Computed values

When AuTi (Pm-3m) is measured, the volume is 17.23 Å³/atom (diffraction). EAM (force field) predicts that B19 AuTi martensite has a cell volume per atom of 17.9 Å³ per atom.
DFT-r2SCAN gives ZrAuGa (P63mc) a cell volume per atom of 18.6 Å³ per atom.